Computed values

With MS2, we obtain for Ru11Mo in Pmm2, no. 25 (+2% uniaxial strain along [100]) an average volume per atom of 13.5 Å³/atom.

Calculations on beta-Si3N4 in P63/m, no. 176 (started as P63/m) with DFT (LDA) yield an average high-frequency dielectric constant of 4.290. In the lab, it shows an electronic permittivity of 4.

Calculations on WMoO4 in P-6m2, no. 187 (-3% biaxial strain in the (0001) plane) with PBE+D3(BJ) (remark: without LO-TO splitting) yield a highest optical phonon frequency at Γ of 764 cm^-1.

Calculations on Be3ZnS3Se in R3m, no. 160 with DFT (r2SCAN) yield a reciprocal of the direction-averaged inverse hole effective mass of 0.458 mₑ, a Voigt–Reuss–Hill shear modulus of 52.83 GPa, a VRH-averaged elastic modulus E of 131.4 GPa, a stiffness matrix element C11 of 158.9 GPa and a stiffness matrix element C12 of 47.71 GPa.

With DFT (LDA), we obtain for ScAlN2 in R-3m, no. 166 a theoretical band gap of 0.63 eV.

With HSE06@PBE, we obtain for K4Cl3Br in Pmmm, no. 47 (+2.4% biaxial strain in the (010) plane, other dimensions held) a theoretical minimum direct band gap of 5.863 eV.

With DFT-PBEsol, we obtain for Y4AlN5 in R-3m, no. 166 a theoretical minimum direct band gap of 0.860 eV.

With PBE+D3(BJ), we obtain for Sb in Pm-3m, no. 221 (at 8 GPa) a mean Fermi speed of 16.74 10⁵ m/s.

With DFT-PBE, we obtain for VHI in P63/mmc, no. 194 an a of 4.803 Å, a c-axis lattice parameter of 7.148 Å, a ρ of 4.160 g/cm3 and a mean distance to the closest neighbouring atom of 2.116 Å.

With DFT-PBEsol, we obtain for TeSnO4 in Cmmm a ρ of 6.407 g/cm3, a mean distance to the closest neighbouring atom of 2.100 Å, an a of 6.967 Å, a b lattice parameter of 6.982 Å, a c-axis lattice parameter of 3.307 Å and an average distance from the Sn site to its 6 nearest neighbors of 2.095 Å.

With optB86b-vdW, we obtain for diamond-cubic Ge in Fd-3m, no. 227 a bulk modulus B of 61 GPa. Measurements on Ge (Fd-3m) find a bulk modulus of 77 GPa (diamond structure, single crystal).

Calculations on Hg2OI in C2/c (+1.6% uniaxial strain along [100]) with PBE+D3(BJ) yield an a of 18.21 Å, a b lattice parameter of 6.967 Å, a c-axis lattice parameter of 6.629 Å, a ρ of 8.782 g/cm3, a mean distance to the closest neighbouring atom of 2.389 Å and a shortest O–neighbor distance in the first coordination shell of 2.135 Å. In experiments on Hg2OI (C2/c), a = 17.603, b = 6.981, c = 6.701 Å (crystal structure determination, on the paper's own axes).

With DFT-PBE, we obtain for Ba2Ca2Fe2Al3 in P63/mmc, no. 194 an a of 5.907 Å and a c-axis lattice parameter of 15.83 Å.

Calculations on InGa3Te4 in P3m1, no. 156 with PET-OMat-S+D3(BJ) (machine-learned potential) yield a bulk modulus B of 28 GPa.

Calculations on rock-salt PbS (+2.4% uniaxial strain along [001]) with DFT (r2SCAN) (remark: without LO-TO splitting) yield a highest optical phonon frequency at Γ of 65 cm^-1. Experiment gives unstrained PbS (Fm-3m) a highest zone-centre phonon of 65 cm⁻¹ (at 300 K).

Calculations on Ge2SeTe in P4/mmm (at 1 GPa) with DFT (LDA) yield a lowest optical phonon frequency at Γ (imaginary shown as negative) of -106.4 cm^-1.

Calculations on Cu2Cd3Sn3O8 in C2 with DFT (r2SCAN) yield an average volume per atom of 14.7 Å³/atom.

With DFT (LDA), we obtain for VCr3Si4 in R3, no. 146 (+2.4% biaxial strain in the (0001) plane) a density of states N(E) averaged over approximately EF ± 0.2 eV of 0.914 states/eV per atom, an energy relative to the unstrained structure of 16.99 meV per atom and a direction-averaged in-plane stress σip (positive for tension) of 9.077 GPa.

With DFT-PBEsol, we obtain for CuCo5O8 in F-43m, no. 216 an average volume per atom of 9.2 Å³/atom.

Calculations on SnSiSb2 in P4/mmm, no. 123 with DFT-PBEsol yield an average volume per atom of 23.3 Å³/atom.

With DFT-PBEsol, we obtain for Ga2SbAs in P3m1, no. 156 a ρ of 5.446 g/cm3, a mean distance to the closest neighbouring atom of 2.520 Å, an a of 4.157 Å, a c-axis lattice parameter of 13.70 Å and an average distance from the Sb site to its 4 nearest neighbors of 2.605 Å.

Calculations on CoFe in Imma (+1.6% biaxial strain in the (001) plane, other dimensions held) with DFT-PBEsol yield a mean distance to the closest neighbouring atom of 2.423 Å, a shortest Co–neighbor distance in the first coordination shell of 2.423 Å and a maximum first-shell bond length around cobalt of 2.832 Å.

With GFN1-xTB (tight binding), we obtain for Ga3AlN4 in P-43m (+1% uniaxial strain along [111]) an average volume per atom of 12.8 Å³/atom.

With DFT (r2SCAN), we obtain for HfZr4C2N3 in Cm (remark: doubtful: it includes the strain energy of another functional's geometry) an enthalpy of formation of -1.65 eV per atom.